Q: What does G0W0@r²SCAN, before the exciton give for K2HfS3 [C2/m]?
A: The calculated G₀W₀ quasiparticle gap (excitonic effects neglected) is 4.05 eV.

Q: What does DFT (PBE) give for tetragonal CoNi₇ [P4/mmm]?
A: The volumetric mass density is 8.95 g/cm^3, the energy relative to competing phases is 3 meV/atom, the cohesive energy is 4.79 eV atom⁻¹ and the N(EF) is 1.47 per eV per atom.

Q: What does hybrid DFT (HSE06) give for Ba2SeI2 [Pnma]?
A: The calculated electronic band gap is 2.94 eV.

Q: What does vdW-DF3-opt2 give for monoclinic TlOsOBr₄ [C2/m]?
A: The ΔHf is -0.60 eV atom⁻¹.

Q: What does hybrid DFT (HSE06) give for monoclinic HfSe₂S [P2₁/m]?
A: The calculated smallest valence-to-conduction band separation at the same k-point is 1.38 eV and the calculated E_gap with SO coupling is 1.10 eV.

Q: What does DFT (PBE) give for monoclinic K₂PdO₃ [C2/m]?
A: The calculated smallest valence-to-conduction band separation at the same k-point is 0.63 eV.

Q: What does DFT (r2SCAN) give for orthorhombic Li₂BeB₂O₅ [C222₁]?
A: The volumetric mass density is 2.94 g/cm^3, the energy relative to competing phases is 42 meV/atom and the cohesive energy is 5.96 eV atom⁻¹.

Q: What does DFT (r2SCAN) give for Tm3Mg5Ir8 [Pm-3m]?
A: The mean atomic volume is 16.3 Å³ per atom.

Task: estimate the DFT (PBE) result for rhombohedral PbSiF₆ [R3̄m].
Answer: ΔHf -2.87 eV atom⁻¹

Q: What does DFT (r2SCAN) give for tetragonal ThReOsP₂ [I4̄m2]?
A: The volumetric mass density is 13.04 g/cm^3, the energy relative to competing phases is 126 meV/atom, the cohesive energy is 6.46 eV atom⁻¹ and the N(EF) is 0.31 per eV per atom.

Q: What does hybrid DFT (HSE06) give for TlLu5Se8 [C2/m]?
A: The calculated smallest valence-to-conduction band separation at the same k-point is 2.52 eV.

Q: What does DFT (PBE) give for trigonal LaBiTiO₆ [P312]?
A: The net magnetization is 0.00 Bohr magnetons per atom.

Q: What does r²SCAN+U give for Li2Ni3GeO6 [P2/m]?
A: The largest atomic magnetic moment is 1.67 Bohr magnetons, the Js is 0.00 T and the min(E_non-FM) − EFM is -105.4 meV per magnetic atom.

Q: What does r²SCAN+U give for tetragonal K₂MnPdF₆ [I4/mmm]?
A: The mean atomic volume is 15.1 Å³ per atom.

Task: estimate the DFT (r2SCAN) result for monoclinic Cu₃Mg₂SbO₆ [C2/m].
Answer: ΔHf -1.70 eV atom⁻¹

Task: estimate the DFT (PBE) result for tetragonal La₅Pt₂Bi [I4/mcm].
Answer: ΔHf -0.87 eV atom⁻¹

Task: estimate the r²SCAN+rVV10 result for tetragonal Cs₂CuPdCl₅ [P4/mmm].
Answer: net magnetization 0.00 Bohr magnetons per atom

Q: What does DFT (r2SCAN) give for monoclinic CaNi₂RhO₆ [C2]?
A: The volumetric mass density is 4.94 g/cm^3, the energy relative to competing phases is 1 meV/atom and the cohesive energy is 4.89 eV atom⁻¹.

Q: What does DFT (r2SCAN) give for trigonal Na₂ZrCl₆ [P321]?
A: The volumetric mass density is 2.43 g/cm^3, the energy relative to competing phases is -35 meV/atom and the cohesive energy is 3.87 eV atom⁻¹.
In the lab, Na2ZrCl6 (P-3m1) shows a density of 2.43 g/cm³ (298 K).

Q: What does G0W0 with the Bethe-Salpeter equation (from r²SCAN) give for monoclinic CaSnGeO₅ [C2/c]?
A: The calculated Eg^opt (G0W0+BSE) is 4.93 eV, the G0W0-BSE energy of the first direct exciton is 4.93 eV and the calculated binding energy of the exciton associated with the optical gap is 0.41 eV.

Q: What does DFT (r2SCAN) give for orthorhombic Ca₃CdO₄ [Cmmm]?
A: The volumetric mass density is 4.55 g/cm^3, the energy relative to competing phases is 1 meV/atom and the cohesive energy is 5.07 eV atom⁻¹.

Q: What does r²SCAN+rVV10 give for tetragonal Na₂CdSnSe₄ [I4̄2m]?
A: The mean atomic volume is 30.1 Å³ per atom.

Q: What does hybrid DFT (HSE06) give for cubic PbCl₂ [Fm3̄m]?
A: The calculated electronic band gap is 4.39 eV.
In the lab, PbCl2 (orthorhombic, Pnma) shows a band gap of 4.88 eV (298 K).

Task: estimate the DFT (PBEsol) result for Ba9Sr40Zn26 [P2/m].
Answer: volumetric mass density 3.66 g/cm^3 and N(EF) 1.09 per eV per atom

Task: estimate the hybrid DFT (HSE06) result for monoclinic InSe [P2₁/c].
Answer: calculated smallest valence-to-conduction band separation at the same k-point 1.21 eV
Measurements on InSe (rhombohedral, R3m) find a smallest direct gap of 1.35 eV.

Q: What does hybrid DFT (HSE06) give for cubic FeBe₄Al [F4̄3m]?
A: The calculated electronic band gap is 0.00 eV.

Q: What does hybrid DFT (HSE06) give for Ca3V2O8 [R-3m]?
A: The calculated electronic band gap is 5.04 eV.
Experimentally, Ca3V2O8 (R3c) has a band gap of 3.55 eV (powder, UV-vis diffuse reflectance).

Q: What does PBEsol+DMFT at 600 K, paramagnetic give for cubic LaCu₃Ni₄O₁₂ [Im3̄] (double counting: following, kelvin: 600)?
A: The charge gap of the paramagnetic DMFT solution is 0.0 eV, the m*/m_band (DMFT) is 2.1, the Sommerfeld parameter γ per f.u. in dynamical mean-field theory (DMFT) is 52.7 mJ/(mol K²), the largest persistent on-site moment along one axis in the paramagnetic DMFT solution is 0.5 Bohr magnetons and the maximum instantaneous local moment along a single axis (DMFT) is 1.36 Bohr magnetons.

Task: estimate the DFT (r2SCAN) result for tetragonal KCuMoS₄ [P4/n].
Answer: ΔHf -0.84 eV atom⁻¹

Task: estimate the r²SCAN+U+rVV10 result for MnSbF8 [Cmcm].
Answer: net magnetization 0.00 Bohr magnetons per atom

Q: What does hybrid DFT (HSE06) give for orthorhombic AuTe₂Br [Cmcm]?
A: The calculated smallest valence-to-conduction band separation at the same k-point is 1.00 eV.

Task: estimate the DFT (r2SCAN) result for triclinic Li₃Ga(BO₃)₂ [P1̄].
Answer: mean atomic volume 9.7 Å³ per atom
Experiment gives it a volume of 9.46 Å³/atom (diffraction).